First-principles data

FeCo3Ni2Zn2N2 (Fmmm) | GGA-PBEsol | calculated band gap: 0.00 eV
Ga2Se3 (I41md, #109) | HSE | mean atomic volume: 28.5 A^3/atom; vs measured: Ga2Se3 (Cc): volume 24.56 Å³/atom (diffraction)
Al4GeHfO10 (Amm2, #38), 2.5 GPa | HSE | mean atomic volume: 10.3 A^3/atom
MgSbSe2I (C2/m) | r²SCAN | minimum optical phonon frequency ω_min at the Γ point (imaginary modes negative): 37.80 1/cm | mean high-frequency relative permittivity: 7.756 | n∞ (orientational average): 2.785
ZrPd3B (Pm-3m, #221) | GGA-PBEsol | electronic density of states near the Fermi level (within about 0.2 eV): 0.937 states/eV per atom | c11: 298.3 GPa | c12: 136.0 GPa | c44: -10.91 GPa
Rb3PTe4 (I-43m, #217) | r²SCAN (remark: without LO-TO splitting) | ω_max(Γ): 330 1/cm
ZnS (R3m, #160), same cell size and shape as ZnSe | r²SCAN | ε(0): 11.1; vs measured: unstrained ZnS (sphalerite, F-43m): static permittivity 8.3 (at 10^12 Hz)
Sr2Mn2OTe2F2 (I4/mmm, #139), same cell size and shape as Sr2Mn2OSe2F2 | vdW-DF2 | net spin moment: 0.00 μB per atom
IrCoCuAl3 (P4mm, #99) | PBEsol+SOC | net spin moment: 0.05 μB per atom
Ga2AlSb3 (I-4m2, #119), uniaxially strained by +2.4% along [100] | GLLB-SC | calculated band gap: 0.57 eV
1T-ZrS2 (P-3m1) | r2SCAN+D3(BJ) | calculated minimum direct band gap: 1.803 eV
NbCo2Cu (Fm-3m, #225) | LAK (remark: doubtful: a missing or small moment may come from starting with too little spin, or none) | mean atomic volume: 12.8 A^3/atom
Ca4MgTe5 (Immm, #71), under biaxial strain of +1% in the (001) plane | HSE | calculated minimum direct band gap: 2.585 eV
Cu2MnZrSe4 (Fmm2, #42) | r²SCAN | maximum local spin moment: 4.376 μB
ordered Ta3Se0.5S0.5 (Pm-3, #200) | SevenNet-l3i5 (machine-learned potential) | mean atomic volume: 17.0 A^3/atom
Sc3Al2N5 (R-3m), +3% biaxial strain in the (0001) plane, other dimensions held | HSE | calculated minimum direct band gap: 2.920 eV | E_strain: 32.46 meV atom⁻¹ | average in-plane normal stress (+ tensile, − compressive): 16.18 GPa